Hf2Mo3Re in R-3m by DFT-PBE => atomic volume 17.9 Å³/atom
KAs4O6Cl in Fmm2 by vdW-DF3-opt2 => atomic volume 22.0 Å³/atom [expt.: KAs4O6Cl (P6/mmm): volume 17.68 Å³/atom (diffraction)]
La3Al in Pm-3m, no. 221 by r2SCAN+rVV10 => atomic volume 30.4 Å³/atom
Na2SnF6 in P42/mnm, no. 136 by DFT-r2SCAN => atomic volume 14.2 Å³/atom
BaRu2AsP in P4/mmm, no. 123 by DFT-r2SCAN => atomic volume 20.7 Å³/atom
tetragonal SrTiO3 by rev-vdW-DF2 => atomic volume 12.0 Å³/atom [expt.: volume 11.84 Å³/atom (diffraction)]
BiAsO4 in I41/amd, no. 141 by DFT-r2SCAN => atomic volume 14.2 Å³/atom [expt.: BiAsO4 (P21/c): volume 13.35 Å³/atom (diffraction)]
NaBiO3 in R3c, no. 161 by DFT-r2SCAN => atomic volume 13.2 Å³/atom [expt.: NaBiO3 (R-3): volume 14.31 Å³/atom (diffraction)]
PdInGa in F-43m, no. 216 by DFT-PBEsol => atomic volume 19.4 Å³/atom
TaS2I2 in C2/m, no. 12 by HSE06+D3 => atomic volume 26.8 Å³/atom
Ti2Ge3Se in Cmcm, no. 63 by DFT-r2SCAN => atomic volume 16.6 Å³/atom
La2NiO4 in Immm, no. 71 by r2SCAN+U => atomic volume 14.5 Å³/atom [expt.: La2NiO4 (Cmce): volume 13.39 Å³/atom (diffraction)]
hexagonal close-packed Al by DFT-r2SCAN => atomic volume 16.0 Å³/atom [expt.: Al (Fm-3m): volume 16.60 Å³/atom (diffraction)]
Ca2AuN in Cmcm by DFT-PBE => atomic volume 20.1 Å³/atom [expt.: volume 19.89 Å³/atom (diffraction)]
LaSF in P4/nmm by DFT-r2SCAN => atomic volume 19.1 Å³/atom [expt.: volume 19.09 Å³/atom (diffraction)]
Tl2SeO3 in P-3m1 by r2SCAN+rVV10 => atomic volume 20.3 Å³/atom